Computed values

We ran r²SCAN on phenacite-type trigermanium tetranitride (under 15 GPa) and found that its volume strain εV is -6.415 %.
We ran HSE03 on Nb2CSi in Imm2, no. 44 (in the unit cell of W2CSi) and found that its calculated band gap is 0.00 eV.
We ran PBEsol on WPt5 in P-62m (+3% uniaxial strain along [1-100]) and found that its electronic DOS in a window of about ±0.2 eV centered on the Fermi energy is 1.070 states/eV per atom, its E(ε) − E(0) is 10.51 meV/atom and its σ (uniaxial, tension positive) is 6.926 GPa.
When RhPb2 in Fm-3m, no. 225 is calculated with PET-OMAD-S (machine-learned potential), the mean atomic volume is 23.5 Å3/atom. As measured, RhPb2 (I4/mcm) has a volume of 21.64 Å³/atom (diffraction).
We ran PET-MAD-S 1.6 (machine-learned potential) on LiInP in P-3m1, no. 164 and found that its elastic stiffness coefficient c44 is 32.58 GPa, its Poisson's ratio (Voigt–Reuss–Hill average) is 0.227, its longitudinal sound velocity vl (polycrystalline) is 4.875 km s⁻¹, its aggregate shear-wave velocity VS is 2.897 km s⁻¹ and its Debye temperature from elastic wave velocities is 346.4 K.
We ran r²SCAN on ZnPb4SSe4 in Imm2, no. 44 and found that its mean atomic volume is 27.0 Å3/atom.
We ran PBEsol on Zr2MoPd in P4/mmm, no. 123 and found that its elastic stiffness coefficient c13 is 109.2 GPa, its elastic stiffness coefficient c33 is 235.4 GPa, its elastic stiffness coefficient c44 is 41.98 GPa, its Poisson's ratio (Voigt–Reuss–Hill average) is 0.355, its longitudinal sound velocity vl (polycrystalline) is 5.038 km s⁻¹ and its aggregate shear-wave velocity VS is 2.386 km s⁻¹.
We ran MACE-MPA-0 (machine-learned potential) on MgZnSe2 in R3m, no. 160 and found that its mean atomic volume is 25.5 Å3/atom.
We ran PBEsol on KBa2ReO6 in Fm-3m, no. 225 (remark: doubtful: the cell is unstable against strain in DFT) and found that its elastic stiffness coefficient c11 is 190.7 GPa, its elastic stiffness coefficient c12 is 35.20 GPa, its elastic stiffness coefficient c44 is -7.70 GPa, its Voigt–Reuss–Hill shear modulus is 16.34 GPa, its isotropic Young's modulus in the Voigt–Reuss–Hill (VRH) scheme is 46.14 GPa and its Poisson's ratio (Voigt–Reuss–Hill average) is 0.412.
When Na4RaP2 in R-3m, no. 166 is calculated with PBEsol, the softest optical mode frequency at q = 0 (negative if unstable) is 57.12 cm⁻¹.
We ran r2SCAN+rVV10 on Zr3S2Se4 in P-3m1, no. 164 (+2% (0001) biaxial strain) and found that its E(ε) − E(0) is 8.773 meV/atom and its average in-plane stress (σxx + σyy)/2 (tensile > 0) is 2.756 GPa.
When HfNi2Si2 in I4/mmm, no. 139 (under 15 GPa) is calculated with PET-MAD-S 1.6 (machine-learned potential) (remark: without LO-TO splitting), the maximum zone-center phonon frequency (no LO-TO splitting) is 593 cm⁻¹.
When SrCuSi in I41md, no. 109 is calculated with AM05, the heat of formation is -0.29 eV per atom.
We ran TASK on PdMgF6 in R-3, no. 148 and found that its calculated minimum vertical band gap is 2.450 eV.
We ran SCAN on Rh2ZnSi in P4/mmm, no. 123 and found that its electronic DOS in a window of about ±0.2 eV centered on the Fermi energy is 0.318 states/eV per atom and its mean Fermi speed is 5.870 10⁵ m/s.
When SrNbOsGa in F-43m, no. 216 is calculated with PBEsol (remark: doubtful: the cell is unstable against strain in DFT), the elastic stiffness coefficient c11 is 193.2 GPa, the elastic stiffness coefficient c12 is 110.4 GPa and the elastic stiffness coefficient c44 is -12.76 GPa.
When Hf2Al in P-62m, no. 189 is calculated with SOGGA, the mean atomic volume is 19.7 Å3/atom.
When InGa2B2Bi5 in R3m (on the lattice of InGa2B2Sb5) is calculated with r²SCAN, the softest optical mode frequency at q = 0 (negative if unstable) is 12.85 cm⁻¹.
We ran LDA on W2IrNi in P4/mmm, no. 123 and found that its heat of formation is -0.10 eV per atom.
When fcc iridium (uniaxial strain ε = -0.8% along [110]) is calculated with HSE06, the calculated band gap is 0.00 eV. Measurements on unstrained Ir (Fm-3m) find a band gap of 0 eV (a metal, no gap).
When WMoVCrC2 in P4mm, no. 99 is calculated with HSEsol, the mean atomic volume is 10.6 Å3/atom.
We ran PBEsol on quaternary Heusler MnCoNiSn in F-43m, no. 216 (+1% (001) biaxial strain) (remark: without LO-TO splitting) and found that its maximum zone-center phonon frequency (no LO-TO splitting) is 236 cm⁻¹.
We ran bond-order (force field) on wurtzite cadmium(II) selenide in P63mc, no. 186 (uniaxial strain ε = +2% along [1-100]) and found that its E(ε) − E(0) is 1.837 meV/atom and its σ (uniaxial, tension positive) is 1.122 GPa.
When Sr2TeI2 in P-3m1, no. 164 is calculated with LDA, the elastic stiffness coefficient c13 is 13.73 GPa, the elastic stiffness coefficient c33 is 24.31 GPa, the elastic stiffness coefficient c44 is 8.83 GPa and the Poisson's ratio (Voigt–Reuss–Hill average) is 0.292.
When Ag2CaPbCl6 in R3, no. 146 is calculated with PBEsol, the elastic stiffness coefficient c44 is 8.10 GPa, the highest Gamma-point phonon wavenumber of the calculated cell is 228.7 cm⁻¹, the Poisson's ratio (Voigt–Reuss–Hill average) is 0.420, the longitudinal sound velocity vl (polycrystalline) is 3.292 km s⁻¹, the aggregate shear-wave velocity VS is 1.222 km s⁻¹ and the Debye temperature from elastic wave velocities is 139.7 K.
We ran PET-OMAD-S (machine-learned potential) on K2TaNbO6 in Imm2, no. 44 and found that its mean atomic volume is 12.7 Å3/atom.
When K2CuGaF6 in C2/m, no. 12 is calculated with PBEsol+D3(BJ), the softest optical mode frequency at q = 0 (negative if unstable) is -50.90 cm⁻¹, the ⟨ε∞⟩ is 2.117 and the long-wavelength refractive index n∞ averaged over polarisation directions is 1.455.
We ran MACE-MPA-0 (machine-learned potential) on TiAuZn2 in Fm-3m, no. 225 and found that its mean atomic volume is 15.4 Å3/atom.
We ran MACE-MPA-0+D3(BJ) (machine-learned potential) on MgCd2Zn3S6 in Cm (remark: without LO-TO splitting) and found that its maximum zone-center phonon frequency (no LO-TO splitting) is 368 cm⁻¹.
We ran PET-OMat-S (machine-learned potential) on B20 nickel monosilicide in P213, no. 198 (uniaxial strain ε = -1.2% along [111]) and found that its E(ε) − E(0) is 0.720 meV/atom and its σ (uniaxial, tension positive) is -1.674 GPa.
When Y2C electride in R-3m (-0.8% biaxial strain in the (0001) plane) is calculated with r²SCAN, the lattice parameter a is 3.589 Å, the c-axis length is 18.44 Å, the ρ is 4.596 g/cm3, the average nearest-neighbor distance ⟨dNN⟩ is 2.474 Å, the d_min(C–first shell) is 2.474 Å and the longest C–neighbour distance in the first coordination sphere is 2.474 Å. In experiments on unstrained Y2C (R-3m), a = 3.616, c = 17.965 Å.
When MnAg2AuS4 in I-42m (+1% biaxial strain in the (001) plane, other dimensions held) is calculated with SCAN+rVV10, the electronic DOS in a window of about ±0.2 eV centered on the Fermi energy is 0.504 states/eV per atom, the spin polarisation near the Fermi level is 48.37 % and the largest atomic spin magnetic moment is 3.235 μB.